C2H7N7 (Pnma): theory against experiment

Volume: calculated: r2SCAN+rVV10 9.55 Å³/atom | lab: 10.49 Å³/atom (273 K, diffraction)